compound, symmetry, system, experiment, theory, result
AuAlTe2, Ibam, "temperature: 300, carriers: electrons, doping: 19", -, derived from HSE06 and from r2SCAN's bands with HSE06's correction to the gap (with spin-orbit coupling), computed E_g^SOC 1.45 eV
Ge2ICl3, Cm, "gap: HSE06, wavelength: 589, thickness: 500", -, HSE06 (with r2SCAN's spin-orbit coupling added), computed E_g^SOC 1.66 eV; computed lowest direct gap minus fundamental gap (SOC included) 0.01 eV
BeICl, P4_2/nmc, "temperature: 300, bands: hse06, carriers: holes, doping: 19", -, derived from HSE06 and from r2SCAN's bands fitted to HSE06's (with spin-orbit coupling), computed E_g^SOC 4.19 eV
BeIBr, Pmm2, "temperature: 300, carriers: holes, doping: 19", -, derived from HSE06 and from r2SCAN's bands with HSE06's correction to the gap (with spin-orbit coupling), computed E_g^SOC 3.45 eV
Ba7Be2O6Te3, R-3m, "gap: HSE06, wavelength: 589, thickness: 500", -, HSE06 (with r2SCAN's spin-orbit coupling added), computed E_g^SOC 3.18 eV; computed lowest direct gap minus fundamental gap (SOC included) 0.18 eV
KAuS, Cmcm, "temperature: 300, carriers: holes, doping: 19", -, derived from HSE06 and from r2SCAN's bands with HSE06's correction to the gap (with spin-orbit coupling), computed E_g^SOC 2.99 eV
CuSiPS, Pca2_1, "temperature: 300, bands: hse06, carriers: holes, doping: 19", -, derived from HSE06 and from r2SCAN's bands fitted to HSE06's (with spin-orbit coupling), computed E_g^SOC 1.86 eV
K3CuAu2As2, C2/m, "gap: HSE06, wavelength: 589, thickness: 500", -, HSE06 (with r2SCAN's spin-orbit coupling added), computed E_g^SOC 1.26 eV; computed lowest direct gap minus fundamental gap (SOC included) 0.03 eV
sulvanite-type Cu3TaSe4, P-43m, "temperature: 300, bands: hse06, carriers: electrons, doping: 19", band gap 2.35 eV, derived from HSE06 and from r2SCAN's bands fitted to HSE06's (with spin-orbit coupling), computed E_g^SOC 2.49 eV
Au2BrCl, Pmma, "temperature: 300, carriers: holes, doping: 19", -, r2SCAN's bands with HSE06's correction to the gap (with spin-orbit coupling), computed E_g^SOC 2.51 eV
spinel CdAl2O4, Fd-3m, "temperature: 300, carriers: holes, doping: 19", -, r2SCAN's bands with HSE06's correction to the gap (with spin-orbit coupling), computed E_g^SOC 4.50 eV
2H-LiNbS2, P6_3/mmc, "temperature: 300, bands: hse06, carriers: holes, doping: 19", -, derived from HSE06 and from r2SCAN's bands fitted to HSE06's (with spin-orbit coupling), computed E_g^SOC 1.14 eV
ZnBe4S5, C2, -, -, derived from HSE06 and from r2SCAN's bands fitted to HSE06's (with spin-orbit coupling), computed E_g^SOC 4.07 eV
HgIn2Se2, P-6m2, "gap: HSE06, wavelength: 589, thickness: 500", -, HSE06 (with r2SCAN's spin-orbit coupling added), computed E_g^SOC 1.25 eV; computed lowest direct gap minus fundamental gap (SOC included) 0.00 eV
AgTe, Pnma, "gap: HSE06, wavelength: 589, thickness: 30", band gap 0.73 eV (orthorhombic), HSE06 (with r2SCAN's spin-orbit coupling added), computed E_g^SOC 0.78 eV; computed lowest direct gap minus fundamental gap (SOC included) 0.01 eV
SnSe2, Pmc2_1, "temperature: 300, bands: hse06, carriers: electrons, doping: 19", "SnSe2 (trigonal, P-3m1): band gap 0.97 eV (indirect)", derived from HSE06+D3 and from r2SCAN's bands fitted to HSE06's (with spin-orbit coupling), computed E_g^SOC 1.37 eV
CaAlTeBr3, P3m1, "temperature: 300, carriers: holes, doping: 19", -, derived from HSE06 and from r2SCAN's bands with HSE06's correction to the gap (with spin-orbit coupling), computed E_g^SOC 3.23 eV
SrPb3Ti4O12, I4mm, "temperature: 300, bands: hse06, carriers: holes, doping: 19", -, derived from HSE06 and from r2SCAN's bands fitted to HSE06's (with spin-orbit coupling), computed E_g^SOC 3.17 eV
K6MgO4, P6_3mc, -, -, derived from HSE06 and from r2SCAN's bands fitted to HSE06's (with spin-orbit coupling), computed E_g^SOC 3.15 eV
Zn6Ge3Se5S7, Cm, "gap: HSE06, wavelength: 589, thickness: 500", -, HSE06 (with r2SCAN's spin-orbit coupling added), computed E_g^SOC 3.06 eV; computed lowest direct gap minus fundamental gap (SOC included) 0.00 eV
NbHS2, P6_3/mmc, "temperature: 300, bands: hse06, carriers: holes, doping: 19", -, derived from HSE06 and from r2SCAN's bands fitted to HSE06's (with spin-orbit coupling), computed E_g^SOC 2.29 eV
NaCl-type BaTe, -, "temperature: 300, bands: hse06, carriers: electrons, doping: 19", -, derived from HSE06 and from r2SCAN's bands fitted to HSE06's (with spin-orbit coupling), computed E_g^SOC 2.01 eV